Computed values

HfMnIr₂ [Pmmm, No. 47], neutral Ir monovacancy (site 2 of 2), 32-atom cell, from the pure elements by MACE-MPA-0 (machine-learned potential) → formation energy 2.53 eV
SrScSn [P4/nmm], (100) surface, 11.9 Å film by WC → calculated band gap 0.00 eV
V5InBC [Imm2] by HSE06 → formation energy -0.36 eV per atom
VNbMo₂O₁₀ [P4mm, No. 99], neutral O monovacancy (next to 1 Mo and 1 Nb), 28-atom cell by PBEsol → density of states within about 0.4 eV of the Fermi level 0.281 states/eV per atom, net spin moment of the cell 0.000 μB, largest spin moment on one atom 0.000 μB
Ca₂Ta₂O₇ [C2/m, No. 12], Mo at the Ta position, 1 in 6 by HSE06 → lattice constant a 6.668 Å, lattice constant b 9.776 Å, lattice constant c 5.501 Å, mean distance from the doped site to its 4 nearest neighbours 1.856 Å, change in volume per atom -0.562 %
CsMgTlCl6 [P312] by r²SCAN → volume 33.5 Å³ per atom
Cs2YbBr4 [I4/mmm] by HSE06 → volume 41.6 Å³ per atom
Pd₂Ni(001) [I4/mmm, No. 139], 10.9 Å film by MEAM (force field) → surface energy 1.65 J/m²
BaAu₂SnSb [I-4m2, No. 119] by PBEsol → lowest optical phonon at the zone centre (negative if imaginary) 35.81 cm⁻¹
Pt₂Cu₄Al [Cm, No. 8] by PBEsol → calculated band gap 0.00 eV
Pb₃O₄ [Pbam, No. 55], Cu at the Pb position (site 2 of 2), 1 in 12 by LDA (remark: doubtful: it includes the strain energy of another functional's geometry) → substitution energy 1.94 eV
LaAu₄ [I4/mmm, No. 139] by PET-MAD-S 1.6 (machine-learned potential) → elastic constant C44 9.36 GPa, Poisson's ratio (Hill average) 0.428, longitudinal speed of sound in a polycrystal 2.898 km/s, transverse speed of sound in a polycrystal 1.027 km/s, elastic Debye temperature 124.7 K
Rh8Pd [I4/mmm], neutral Pd-on-Rh antisite (next to 2 Pd and 10 Rh), 27-atom cell by HISS → density of states within about 0.4 eV of the Fermi level 0.907 states/eV per atom
MgLaPt [P31m], neutral C interstitial, 27-atom cell, from the pure elements by r²SCAN → formation energy 1.10 eV
AgCu₄(001) [P4/nmm, No. 129], 17.1 Å film by r²SCAN (remark: doubtful: this method may have relaxed the cell to another structure than the given one) → surface energy 0.98 J/m²
L21 ZrCo₂Al(110), 4.2 Å film by HSE12s → net magnetic moment 0.75 μB per atom
La₃Ga₆Si₅Ge [R3, No. 146] by r²SCAN → density of states within about 0.4 eV of the Fermi level 0.330 states/eV per atom, energy of mixing from LaGa2Ge2 and LaGa2Si2 in the P-3m1 structure -0.302 meV/atom
GaPbIO₆(11-20) [P312, No. 149], 10.3 Å film by HSEsol → calculated smallest direct gap 3.559 eV
V₁₃Cr₃ [Amm2, No. 38], neutral antisite vanadium on the Cr sublattice (next to 1 Cr and 7 V), 32-atom cell by HSE12s → density of states within about 0.4 eV of the Fermi level 1.108 states/eV per atom
MgAl₂SeS₃ [Cm, No. 8] by PET-OMat-S+D3(BJ) (machine-learned potential) → volume 21.9 Å³ per atom
In₇P₂As₄Sb [R3m, No. 160], neutral P monovacancy (site 1 of 2), 42-atom cell, from the pure elements by PBEsol (remark: doubtful: it relaxed to a cell whose proportions differ from the given one's by over 8%) → formation energy 2.22 eV
YZnRhGe₂ [I-4m2, No. 119] by r²SCAN → formation energy -0.71 eV per atom
δ-GaSe, nanosheet, 1 layer by r²SCAN+D3(BJ) → ionization potential 6.06 eV [experiment: GaSe (P-6m2): ionisation energy = 5.4 eV (ultraviolet photoemission in ultrahigh vacuum)]
HfCoGe(001) [Pnma, No. 62], 3.6 Å film by r²SCAN → surface energy 2.31 J/m²